Simulation summary

Crystal & Symmetry & Case & experimental value & Functional & Remark & Result \\
\hline
Cd2PI & No. 156 & -1.6% biaxial strain in the (0001) plane & - & LDA & - & atomic volume 29.5 Å^3/atom \\
Mg2TiSiO6 & No. 146 & - & - & LDA & - & theoretical minimum direct band gap 3.433 eV \\
FeNiB & No. 46 & +3.6% biaxial strain in the (001) plane, other dimensions held & - & PET-OMat-S (machine-learned potential) & - & strain energy Es 33.89 meV/atom; mean in-plane stress (negative in compression) 15.51 GPa \\
Co4HfZrSi4 & Cmmm & - & - & PW91 & doubtful: it includes the strain energy of another functional's geometry & formation energy -0.75 eV/atom \\
ScPd3 & No. 221 & on the lattice of ScAl3 & - & PBEsol & - & K0 101 GPa \\
Cd4SeTe3 & No. 156 & - & - & PBE & - & average electron effective mass 0.04 m0 \\
Mg5ZnO6 & No. 157 & +2% biaxial strain in the (10-10) plane & - & rigid-ion Morse (force field) & - & atomic volume 12.2 Å^3/atom \\
BiSbTe3 & R3m & +4.5% shear strain between [11-20] and [1-100] & - & LDA & - & strain energy Es 5.901 meV/atom; shear stress component 1.320 GPa \\
cubic BZO & No. 221 & +0.8% biaxial strain in the (110) plane & unstrained BaZrO3 (Pm-3m): volume = 14.73 Å³/atom (diffraction) & PBE & - & atomic volume 15.3 Å^3/atom \\
MgHgAl4O8 & F-43m & - & - & PBE+D4 & - & harmonic mean of the directional hole effective masses 0.895 m0 \\
Co6ZrSiGe5 & P6mm & +3% biaxial strain in the (0001) plane & - & LAK & - & atomic volume 13.8 Å^3/atom \\
SnMgO2 & - & 2D sheet & - & PBE & - & IP 5.01 eV \\
Cd5ZnS3Se3 & No. 156 & +1% biaxial strain in the (0001) plane, other dimensions held & - & PBE & - & theoretical minimum direct band gap 0.669 eV \\
SrTiO3 & Amm2 & -1% biaxial strain in the (010) plane & - & MACE-MPA-0 (machine-learned potential) & - & strain energy Es 2.530 meV/atom; mean in-plane stress (negative in compression) -3.358 GPa \\
sillimanite (Al2SiO5) & No. 62 & +3% biaxial strain in the (100) plane & unstrained Al2SiO5 (Pnma): volume = 10.35 Å³/atom (diffraction) & SevenNet-0 (machine-learned potential) & - & atomic volume 11.0 Å^3/atom \\
double perovskite Sr2CoReO6 & - & - & - & PBE & not the ground state & theoretical bandgap 0.00 eV \\
In3AlP4 & I-42m & - & - & PET-OMat-S (machine-learned potential) & - & formation energy -0.33 eV/atom \\
HgZnSeTe & No. 160 & - & - & r²SCAN & - & lowest zone-center optical phonon frequency (negative if imaginary) 28.76 cm⁻¹ \\
TiPdAlAs & No. 31 & +1.6% uniaxial strain along [010] & - & PBE & - & cell length a 3.567 Å; unit-cell parameter b 5.917 Å; c-axis length 6.515 Å; volumetric mass density 6.187 g/cm^3; ⟨dNN⟩ 2.552 Å; shortest As nearest-neighbour distance 2.564 Å \\
CoRu2Cu & No. 187 & - & - & PBEsol & - & total magnetic moment per atom 0.32 Bohr magnetons per atom \\
BaSrV2O6 & No. 194 & - & - & PBE+U & - & total magnetic moment per atom 0.00 Bohr magnetons per atom \\
Cd4HfSnO8 & P2/m & at 2.5 GPa & - & r²SCAN & - & longest Cd bond length in the first coordination shell 2.543 Å; relative change in volume ΔV/V0 -1.561 % \\
PbGe3 & No. 63 & - & - & LDA & - & formation energy 0.17 eV/atom \\
MnCoF4 & Cmmm & - & - & PET-OMat-S (machine-learned potential) & - & K0 91 GPa \\
InGaP2 & P3m1 & - & InGaP2 (alloy, F-43m): band gap = 1.9 eV (295 K) & HSE06 & - & theoretical minimum direct band gap 1.329 eV \\
SnTiSe4 & - & sheet, on the lattice of SnGeSe4 & - & PBEsol & - & average DOS within approximately ±0.2 eV of the Fermi level 0.281 states/eV per atom \\
anti-NiAs-type niobium mononitride & - & - & volume = 10.55 Å³/atom (diffraction) & PBEsol & - & atomic volume 10.6 Å^3/atom \\
AlZrTaC3 & No. 15 & - & - & PBEsol & - & average DOS within approximately ±0.4 eV of the Fermi level 0.207 states/eV per atom \\
Si3C & R3m & -4.5% uniaxial strain along [1-100], other dimensions held & - & MACE-MPA-0 (machine-learned potential) & - & strain energy Es 9.742 meV/atom; longitudinal stress in uniaxial tension (+) or compression (−) -4.469 GPa \\
Mn20Ni3C6 & No. 160 & - & - & PBE & - & formation energy -0.03 eV/atom \\
MnTe & P63/mmc & - & MnTe (Fm-3m): volume = 26.73 Å³/atom (diffraction) & LDA & - & atomic volume 18.5 Å^3/atom \\
SnPtTe4 & C2/m & - & - & optB88-vdW & - & atomic volume 30.2 Å^3/atom \\